First-principles data

crystal & symmetry & functional & remark & result & expt. \\
\hline
Nb5B6 & Cmmm & DFT-r2SCAN & metallic, and in good metals electrons carry most of the heat & electronic thermal conductivity κe at 300 K estimated using the Wiedemann-Franz law 59 W/m·K; Pugh's ratio B/G 1.31; speed of longitudinal sound waves 8.74 km/s; transverse elastic wave velocity vt 5.37 km/s; average elastic wave velocity vm 5.93 km/s; ΘD 798 K; lower limit of lattice thermal conductivity 2.2 W/m·K & - \\
orthorhombic Nb-V-Mo compound NbVMo6 & Amm2 & DFT-r2SCAN & metallic, and in good metals electrons carry most of the heat & electronic thermal conductivity κe at 300 K estimated using the Wiedemann-Franz law 140 W/m·K; Pugh's ratio B/G 2.27; speed of longitudinal sound waves 6.46 km/s; transverse elastic wave velocity vt 3.40 km/s; average elastic wave velocity vm 3.80 km/s; ΘD 453 K; lower limit of lattice thermal conductivity 1.2 W/m·K & - \\
FeRh4Si2 & R-3m & DFT-r2SCAN & metallic, and in good metals electrons carry most of the heat & electronic thermal conductivity at 300 K from the Wiedemann–Franz law (PBEsol) 73 W/m·K; Pugh's ratio B/G 2.39; speed of longitudinal sound waves 6.23 km/s; transverse elastic wave velocity vt 3.23 km/s; average elastic wave velocity vm 3.61 km/s; ΘD 450 K; lower limit of lattice thermal conductivity 1.2 W/m·K & - \\
tetragonal barium zinc aluminum germanide (BaZn2AlGe) & I4mm & DFT-r2SCAN & metallic, and in good metals electrons carry most of the heat & electronic thermal conductivity at 300 K from the Wiedemann–Franz law (PBEsol) 28 W/m·K; Pugh's ratio B/G 1.47; speed of longitudinal sound waves 4.39 km/s; transverse elastic wave velocity vt 2.62 km/s; average elastic wave velocity vm 2.90 km/s; ΘD 309 K; lower limit of lattice thermal conductivity 0.68 W/m·K & - \\
hexagonal Ti4InSiC2 & P-6m2 & DFT-r2SCAN & metallic, and in good metals electrons carry most of the heat & electronic thermal conductivity κe at 300 K estimated using the Wiedemann-Franz law 33 W/m·K; Pugh's ratio B/G 1.33; speed of longitudinal sound waves 7.58 km/s; transverse elastic wave velocity vt 4.64 km/s; average elastic wave velocity vm 5.12 km/s; ΘD 634 K; lower limit of lattice thermal conductivity 1.6 W/m·K & - \\
hexagonal Ti4AuAsN2 & P-6m2 & DFT-r2SCAN & metallic, and in good metals electrons carry most of the heat & electronic thermal conductivity κe at 300 K estimated using the Wiedemann-Franz law 21 W/m·K; Pugh's ratio B/G 2.20; speed of longitudinal sound waves 6.24 km/s; transverse elastic wave velocity vt 3.32 km/s; average elastic wave velocity vm 3.71 km/s; ΘD 468 K; lower limit of lattice thermal conductivity 1.3 W/m·K & - \\
orthorhombic tantalum silicide (Ta5Si) & Cmmm & DFT-r2SCAN & metallic, and in good metals electrons carry most of the heat & electronic thermal conductivity κe at 300 K estimated using the Wiedemann-Franz law 21 W/m·K; Pugh's ratio B/G 3.24; speed of longitudinal sound waves 4.40 km/s; transverse elastic wave velocity vt 2.06 km/s; average elastic wave velocity vm 2.32 km/s; ΘD 267 K; lower limit of lattice thermal conductivity 0.71 W/m·K & - \\
tetragonal Ti-Ru-Al compound TiRu5Al4 & P4/mmm & DFT-r2SCAN & metallic, and in good metals electrons carry most of the heat & electronic thermal conductivity κe at 300 K estimated using the Wiedemann-Franz law 59 W/m·K; Pugh's ratio B/G 1.98; speed of longitudinal sound waves 6.78 km/s; transverse elastic wave velocity vt 3.73 km/s; average elastic wave velocity vm 4.15 km/s; ΘD 519 K; lower limit of lattice thermal conductivity 1.4 W/m·K & - \\
tetragonal Hf-Au compound Hf2Au & I4/mmm & DFT-r2SCAN & metallic, and in good metals electrons carry most of the heat & electronic thermal conductivity κe at 300 K estimated using the Wiedemann-Franz law 34 W/m·K; Pugh's ratio B/G 2.20; speed of longitudinal sound waves 3.91 km/s; transverse elastic wave velocity vt 2.08 km/s; average elastic wave velocity vm 2.32 km/s; ΘD 254 K; lower limit of lattice thermal conductivity 0.60 W/m·K & - \\
hexagonal hafnium vanadium boride (HfV2B6) & P6/mmm & DFT-r2SCAN & metallic, and in good metals electrons carry most of the heat & electronic thermal conductivity κe at 300 K estimated using the Wiedemann-Franz law 65 W/m·K; Pugh's ratio B/G 1.16; speed of longitudinal sound waves 8.88 km/s; transverse elastic wave velocity vt 5.63 km/s; average elastic wave velocity vm 6.19 km/s; ΘD 902 K; lower limit of lattice thermal conductivity 2.7 W/m·K & - \\
tetragonal lutetium tetraboride (LuB4) & P4/mbm & DFT-r2SCAN & metallic, and in good metals electrons carry most of the heat & electronic thermal conductivity κe at 300 K estimated using the Wiedemann-Franz law 36 W/m·K; Pugh's ratio B/G 1.41; speed of longitudinal sound waves 7.00 km/s; transverse elastic wave velocity vt 4.23 km/s; average elastic wave velocity vm 4.67 km/s; ΘD 651 K; lower limit of lattice thermal conductivity 1.9 W/m·K & - \\
orthorhombic La4CO3 & Cmmm & DFT-r2SCAN & metallic, and in good metals electrons carry most of the heat & electronic thermal conductivity κe at 300 K estimated using the Wiedemann-Franz law 28 W/m·K; Pugh's ratio B/G 1.91; speed of longitudinal sound waves 5.44 km/s; transverse elastic wave velocity vt 3.02 km/s; average elastic wave velocity vm 3.36 km/s; ΘD 382 K; lower limit of lattice thermal conductivity 0.93 W/m·K & - \\
TiP-type zirconium monoarsenide & P63/mmc & DFT-r2SCAN & metallic, and in good metals electrons carry most of the heat & electronic thermal conductivity κe at 300 K estimated using the Wiedemann-Franz law 20 W/m·K; Pugh's ratio B/G 1.78; speed of longitudinal sound waves 5.73 km/s; transverse elastic wave velocity vt 3.25 km/s; average elastic wave velocity vm 3.61 km/s; ΘD 393 K; lower limit of lattice thermal conductivity 0.91 W/m·K & - \\
cubic Ru-Zn compound RuZn6 & Fm-3m & DFT-r2SCAN & metallic, and in good metals electrons carry most of the heat & electronic thermal conductivity κe at 300 K estimated using the Wiedemann-Franz law 15 W/m·K; Pugh's ratio B/G 2.19; speed of longitudinal sound waves 4.96 km/s; transverse elastic wave velocity vt 2.64 km/s; average elastic wave velocity vm 2.95 km/s; ΘD 357 K; lower limit of lattice thermal conductivity 0.94 W/m·K & - \\
tetragonal La2Ru2GeSi & P4mm & DFT-r2SCAN & metallic, and in good metals electrons carry most of the heat & electronic thermal conductivity κe at 300 K estimated using the Wiedemann-Franz law 11 W/m·K; Pugh's ratio B/G 1.86; speed of longitudinal sound waves 4.10 km/s; transverse elastic wave velocity vt 2.29 km/s; average elastic wave velocity vm 2.55 km/s; ΘD 272 K; lower limit of lattice thermal conductivity 0.62 W/m·K & - \\
Heusler Cu2HfAl & Fm-3m & DFT-r2SCAN & metallic, and in good metals electrons carry most of the heat & electronic thermal conductivity κe at 300 K estimated using the Wiedemann-Franz law 57 W/m·K; Pugh's ratio B/G 2.54; speed of longitudinal sound waves 4.90 km/s; transverse elastic wave velocity vt 2.49 km/s; average elastic wave velocity vm 2.79 km/s; ΘD 340 K; lower limit of lattice thermal conductivity 0.92 W/m·K & - \\
orthorhombic Sr-Al-Sn compound Sr3Al2Sn2 & Immm & DFT-r2SCAN & metallic, and in good metals electrons carry most of the heat & electronic thermal conductivity κe at 300 K estimated using the Wiedemann-Franz law 9.3 W/m·K; Pugh's ratio B/G 1.39; speed of longitudinal sound waves 4.32 km/s; transverse elastic wave velocity vt 2.62 km/s; average elastic wave velocity vm 2.90 km/s; ΘD 272 K; lower limit of lattice thermal conductivity 0.53 W/m·K & - \\
rhombohedral scandium zirconium nitride (Sc3Zr5N8) & R-3m & DFT-r2SCAN & metallic, and in good metals electrons carry most of the heat & electronic thermal conductivity κe at 300 K estimated using the Wiedemann-Franz law 45 W/m·K; Pugh's ratio B/G 1.41; speed of longitudinal sound waves 8.76 km/s; transverse elastic wave velocity vt 5.29 km/s; average elastic wave velocity vm 5.85 km/s; ΘD 765 K; lower limit of lattice thermal conductivity 2.1 W/m·K & - \\
Ti4CSb2P & P-3m1 & DFT-r2SCAN & metallic, and in good metals electrons carry most of the heat & electronic thermal conductivity at 300 K from the Wiedemann–Franz law (PBEsol) 14 W/m·K; Pugh's ratio B/G 4.04; speed of longitudinal sound waves 5.45 km/s; transverse elastic wave velocity vt 2.35 km/s; average elastic wave velocity vm 2.66 km/s; ΘD 311 K; lower limit of lattice thermal conductivity 0.88 W/m·K & - \\
cubic Ca-Pd-Au compound Ca2PdAu & Fm-3m & DFT-r2SCAN & metallic, and in good metals electrons carry most of the heat & electronic thermal conductivity κe at 300 K estimated using the Wiedemann-Franz law 59 W/m·K; Pugh's ratio B/G 2.38; speed of longitudinal sound waves 3.54 km/s; transverse elastic wave velocity vt 1.84 km/s; average elastic wave velocity vm 2.06 km/s; ΘD 217 K; lower limit of lattice thermal conductivity 0.50 W/m·K & - \\
trigonal Y-Zn-Ga compound Y3Zn2Ga & P-3m1 & DFT-r2SCAN & metallic, and in good metals electrons carry most of the heat & electronic thermal conductivity κe at 300 K estimated using the Wiedemann-Franz law 16 W/m·K; Pugh's ratio B/G 1.64; speed of longitudinal sound waves 4.63 km/s; transverse elastic wave velocity vt 2.69 km/s; average elastic wave velocity vm 2.98 km/s; ΘD 313 K; lower limit of lattice thermal conductivity 0.69 W/m·K & - \\
orthorhombic Ti-Pd compound Ti2Pd3 & Cmcm & DFT-r2SCAN & metallic, and in good metals electrons carry most of the heat & electronic thermal conductivity κe at 300 K estimated using the Wiedemann-Franz law 15 W/m·K; Pugh's ratio B/G 4.03; speed of longitudinal sound waves 5.04 km/s; transverse elastic wave velocity vt 2.18 km/s; average elastic wave velocity vm 2.46 km/s; ΘD 294 K; lower limit of lattice thermal conductivity 0.84 W/m·K & - \\
CrCoGe & P63/mmc & DFT-r2SCAN & metallic, and in good metals electrons carry most of the heat & electronic thermal conductivity at 300 K from the Wiedemann–Franz law (PBEsol) 15 W/m·K; Pugh's ratio B/G 2.55; speed of longitudinal sound waves 5.55 km/s; transverse elastic wave velocity vt 2.81 km/s; average elastic wave velocity vm 3.15 km/s; ΘD 405 K; lower limit of lattice thermal conductivity 1.2 W/m·K & - \\
tetragonal Ti-W compound TiW3 & P4/mmm & DFT-r2SCAN & metallic, and in good metals electrons carry most of the heat & electronic thermal conductivity κe at 300 K estimated using the Wiedemann-Franz law 77 W/m·K; Pugh's ratio B/G 3.47; speed of longitudinal sound waves 4.79 km/s; transverse elastic wave velocity vt 2.18 km/s; average elastic wave velocity vm 2.46 km/s; ΘD 292 K; lower limit of lattice thermal conductivity 0.81 W/m·K & - \\
tetragonal holmium magnesium germanide (Ho2MgGe2) & P4/mbm & DFT-r2SCAN & metallic, and in good metals electrons carry most of the heat & electronic thermal conductivity κe at 300 K estimated using the Wiedemann-Franz law 21 W/m·K; Pugh's ratio B/G 1.27; speed of longitudinal sound waves 4.68 km/s; transverse elastic wave velocity vt 2.90 km/s; average elastic wave velocity vm 3.20 km/s; ΘD 340 K; lower limit of lattice thermal conductivity 0.75 W/m·K & - \\
tetragonal tantalum iron boride (Ta2FeB2) & P4/mbm & DFT-r2SCAN & metallic, and in good metals electrons carry most of the heat & electronic thermal conductivity at 300 K from the Wiedemann–Franz law (PBEsol) 22 W/m·K; Pugh's ratio B/G 1.49; speed of longitudinal sound waves 6.31 km/s; transverse elastic wave velocity vt 3.75 km/s; average elastic wave velocity vm 4.15 km/s; ΘD 552 K; lower limit of lattice thermal conductivity 1.5 W/m·K & - \\
tetragonal Y-Nb-Al compound YNb2Al4 & I4/mmm & DFT-r2SCAN & metallic, and in good metals electrons carry most of the heat & electronic thermal conductivity κe at 300 K estimated using the Wiedemann-Franz law 29 W/m·K; Pugh's ratio B/G 1.46; speed of longitudinal sound waves 6.84 km/s; transverse elastic wave velocity vt 4.09 km/s; average elastic wave velocity vm 4.53 km/s; ΘD 510 K; lower limit of lattice thermal conductivity 1.2 W/m·K & - \\
Sn2AsSe & R-3m & r2SCAN+rVV10 & metallic, and in good metals electrons carry most of the heat & electronic thermal conductivity at 300 K from the Wiedemann–Franz law (PBEsol) 20 W/m·K; Pugh's ratio B/G 3.10; speed of longitudinal sound waves 3.77 km/s; transverse elastic wave velocity vt 1.79 km/s; average elastic wave velocity vm 2.01 km/s; ΘD 206 K; lower limit of lattice thermal conductivity 0.48 W/m·K & - \\
hexagonal Sr-Ag-Al compound SrAg2Al3 & P6/mmm & DFT-r2SCAN & metallic, and in good metals electrons carry most of the heat & electronic thermal conductivity κe at 300 K estimated using the Wiedemann-Franz law 65 W/m·K; Pugh's ratio B/G 1.48; speed of longitudinal sound waves 5.22 km/s; transverse elastic wave velocity vt 3.11 km/s; average elastic wave velocity vm 3.44 km/s; ΘD 377 K; lower limit of lattice thermal conductivity 0.86 W/m·K & - \\
tetragonal strontium magnesium tin silicide (SrMg2SnSi) & I4mm & DFT-r2SCAN & metallic, and in good metals electrons carry most of the heat & electronic thermal conductivity at 300 K from the Wiedemann–Franz law (PBEsol) 16 W/m·K; Pugh's ratio B/G 1.55; speed of longitudinal sound waves 4.91 km/s; transverse elastic wave velocity vt 2.89 km/s; average elastic wave velocity vm 3.20 km/s; ΘD 325 K; lower limit of lattice thermal conductivity 0.69 W/m·K & - \\
kagome FeSn & P6/mmm & DFT-r2SCAN & metallic, and in good metals electrons carry most of the heat & electronic thermal conductivity at 300 K from the Wiedemann–Franz law (PBEsol) 24 W/m·K; Pugh's ratio B/G 1.82; speed of longitudinal sound waves 4.58 km/s; transverse elastic wave velocity vt 2.58 km/s; average elastic wave velocity vm 2.87 km/s; ΘD 324 K; lower limit of lattice thermal conductivity 0.78 W/m·K & Debye temperature = 311 K (calorimetric, low-temperature heat capacity) \\
orthorhombic zirconium molybdenum germanide (ZrMoGe) & Pnma & DFT-r2SCAN & metallic, and in good metals electrons carry most of the heat & electronic thermal conductivity κe at 300 K estimated using the Wiedemann-Franz law 18 W/m·K; Pugh's ratio B/G 1.85; speed of longitudinal sound waves 6.11 km/s; transverse elastic wave velocity vt 3.42 km/s; average elastic wave velocity vm 3.81 km/s; ΘD 437 K; lower limit of lattice thermal conductivity 1.1 W/m·K & - \\